First-principles data

Ag₃SbTe₄ (#12)
functional: PET-MAD-S 1.6 (machine-learned potential)
volume: 27.2 A^3/atom

Sn₅SiGe₆ (#156), under biaxial strain of -2% in the (0001) plane
functional: GFN1-xTB (tight binding)
volume: 26.8 A^3/atom

Ta₃WSeTe₇ (#160)
functional: r2SCAN+rVV10
volume: 26.3 A^3/atom

Sc3Zr2N4 (R-3m)
functional: DFT-HSE06
volume: 13.0 A^3/atom

MnSiAl2 (I4/mmm)
functional: DFT (LDA)
remark: doubtful
volume: 12.7 A^3/atom

C7H13Cl2N (P212121)
functional: r2SCAN+D3(BJ)-ATM
volume: 9.3 A^3/atom
measured: volume = 9.96 Å³/atom (293 K, diffraction)

PtPd₂NiGe₄ (#6)
functional: PET-OMat-S (machine-learned potential)
volume: 16.0 A^3/atom

Na2UO4 (Cmmm)
functional: revPBE0
volume: 16.9 A^3/atom
measured: Na2UO4 (Pccn): volume = 14.49 Å³/atom (diffraction)

niobium gallium carbide MAX phase, uniaxial [112̄0] strain of +1.6%
functional: PET-OMat-S (machine-learned potential)
volume: 14.9 A^3/atom

Ru2CuAl6 (C2/m), -1.2% uniaxial strain along [100]
functional: DFT-PBEsol
volume: 13.8 A^3/atom

Mn₂CoSi₃ (#65)
functional: CHGNet 0.3.0 (machine-learned potential)
remark: doubtful: it relaxed to a cell whose proportions differ from the given one's by over 8%
volume: 13.4 A^3/atom

TiPt₂Al₅ (#139), uniaxial [100] strain of -2.4%
functional: PET-OMAD-S (machine-learned potential)
volume: 14.8 A^3/atom